Simulation summary

According to HSE06@PBE, cadmium cyanamide (CdCN$_{2}$) (R$\bar{3}$m) (-0.75% uniaxial strain along [1-100]) has a theoretical band gap of 3.53 eV.

At the LDA level, Pb3Cl3IBr2 (R3) shows a volume of 31.8 Å³/atom.

At the PBEsol level, BaAg2InSn (I-4m2) (remark: without LO-TO splitting) shows a top optical phonon of 141 cm-1.

According to BLYP, MoCuNi2 (Pmm2) (remark: doubtful: it includes the strain energy of another functional's geometry) has an energy of formation of 0.12 eV/atom.

At the PBEsol level, WNbCN (Pmn2$_{1}$) shows a density of states within about 0.2 eV of the Fermi level of 0.130 states/eV per atom.

At the PBEsol level, Y2Fe2Ga (Immm) shows a lowest optical phonon at the zone centre (negative if imaginary) of 99.77 cm⁻¹.

At the r2SCAN+D3(BJ) level, 4Hb-tantalum disulfide (P6$_{3}$/mmc) (-1% biaxial strain in the (0001) plane) (remark: without LO-TO splitting) shows a top optical phonon of 403 cm-1. When unstrained TaS2 (2H, P63/mmc) is measured, the highest zone-centre phonon is 404 cm⁻¹ (single crystal, 300 K, Raman spectroscopy).

At the PBEsol level, Al$_{2}$PdIr$_{2}$FeTi$_{2}$ (P$\bar{4}$m2) shows a lowest optical phonon at the zone centre (negative if imaginary) of 97.86 cm⁻¹.

According to r2SCAN+SOC, GaV$_{2}$C (R3m) (on the lattice of Ta2GaC) has a theoretical band gap of 0.00 eV.

At the SevenNet-0+D3(BJ) (machine-learned potential) level, Ba$_{2}$CN$_{2}$BrCl (Cm) shows an energy of formation of -1.70 eV/atom.

At the PBEsol level, Al$_{3}$AgTi$_{2}$ (Cmmm) (-1.5% biaxial strain in the (010) plane) shows a volume of 15.5 Å³/atom.

At the PBEsol on HSE06 bands + SOC level, AlAsSiS (P3m1) (remark: doubtful) shows a hole mobility at 300 K (along c) of 231.1 cm²/(V s).

According to PBEsol, PdCoMn$_{4}$Ta$_{6}$ (I4/mmm) has a net moment of 0.13 μB/atom.

According to LDA, W$_{2}$VHf (Cmmm) has a density of states within about 0.2 eV of the Fermi level of 0.974 states/eV per atom and a mean Fermi velocity of 4.222 10⁵ m/s.

According to non-SCC DFTB (tight binding), silica (SiO$_{2}$) (Ibam) (-1.2% biaxial strain in the (010) plane) has an energy relative to the unstrained cell of 0.947 meV/atom and a mean in-plane stress, positive in tension of -0.972 GPa.

At the PBEsol level, VHf$_{3}$C$_{2}$N$_{2}$ (P4mm) shows a volume of 11.2 Å³/atom.

According to r²SCAN, Ta$_{2}$Li$_{2}$SeS$_{3}$ (P3m1) (-1.5% uniaxial strain along [1-100]) has a volume of 16.1 Å³/atom.

According to r²SCAN, Al$_{3}$CuTi$_{2}$ (R$\bar{3}$m) (+2.25% biaxial strain in the (11-20) plane, other dimensions held) has a net moment of 0.31 μB/atom.

At the r²SCAN level, Ag$_{3}$AsSe$_{4}$ (P$\bar{4}$3m) (-2.4% biaxial strain in the (111) plane, other dimensions held) shows a lowest optical phonon at the zone centre (negative if imaginary) of -28.11 cm⁻¹.

According to vdW-DF-cx, rhombohedral IrCsS2 (R-3m, rhombohedral) has an energy of formation of -0.90 eV/atom.

At the MACE-MPA-0 (machine-learned potential) level, Sc$_{2}$Te (P4/nmm) shows an elastic constant C44 of 30.72 GPa, a Poisson's ratio (Hill average) of 0.236, a longitudinal speed of sound in a polycrystal of 4.184 km/s, a transverse speed of sound in a polycrystal of 2.460 km/s and an elastic Debye temperature of 273.5 K.

According to rev-vdW-DF2, Sn$_{3}$Pt$_{4}$Ti$_{4}$Si (Pmm2) (on the lattice of Ti4Pt4Ge3Si) has a theoretical band gap of 0.90 eV.

At the PET-OMat-S (machine-learned potential) level, Sn$_{2}$MoHfS$_{8}$ (C2/m) (+1.5% biaxial strain in the (010) plane) shows an energy relative to the unstrained cell of 2.730 meV/atom and a mean in-plane stress, positive in tension of 1.179 GPa.

According to r²SCAN, Al$_{2}$B$_{3}$N$_{5}$ (R3m) has a lattice constant a of 2.788 Å, a lattice constant c of 34.22 Å, a density of 3.383 g/cm³, a mean distance to the nearest neighbour of 1.620 Å, a shortest distance from B to its first shell of neighbours of 1.519 Å and a longest distance from B to its first shell of neighbours of 1.696 Å.

At the r²SCAN level, TlCs$_{2}$Cl$_{3}$ (Immm) shows a lowest optical phonon at the zone centre (negative if imaginary) of -48.08 cm⁻¹, a mean electronic relative permittivity of 2.759 and a long-wavelength refractive index (mean over directions) of 1.661.

At the LDA level, CrB-type scandium monosilicide (Cmcm) (at 2.5 GPa) shows a density of states within about 0.2 eV of the Fermi level of 0.513 states/eV per atom and a mean Fermi velocity of 4.314 10⁵ m/s.

According to r2SCAN+rVV10, Sn$_{2}$Se$_{3}$Te (P$\bar{6}$m2) has a volume of 26.1 Å³/atom.

At the PBEsol level, Ti$_{2}$CAs (R$\bar{3}$m) shows an elastic Debye temperature of 402.4 K.

According to WC, Ba$_{8}$SbAs$_{3}$ (Amm2) (remark: doubtful: it includes the strain energy of another functional's geometry) has an energy of formation of -0.96 eV/atom.

According to DD-r2SCANH, Mg3CdTe4 (P-43m) (-1.5% uniaxial strain along [111]) has a theoretical band gap of 3.13 eV. In experiments on Mg3CdTe4 (alloy, F-43m), the band gap is 2.8 eV (film).

According to r2SCAN+rVV10, Pd2Sn2Se5S (Cm) has a mean distance from Se to its 2 nearest neighbours of 2.479 Å and a mean distance from S to its 2 nearest neighbours of 2.416 Å.

According to rVV10, boron nitride (BN) (P$\bar{6}$m2) (+1.5% uniaxial strain along [0001]) has a lowest optical phonon at the zone centre (negative if imaginary) of 43.58 cm⁻¹.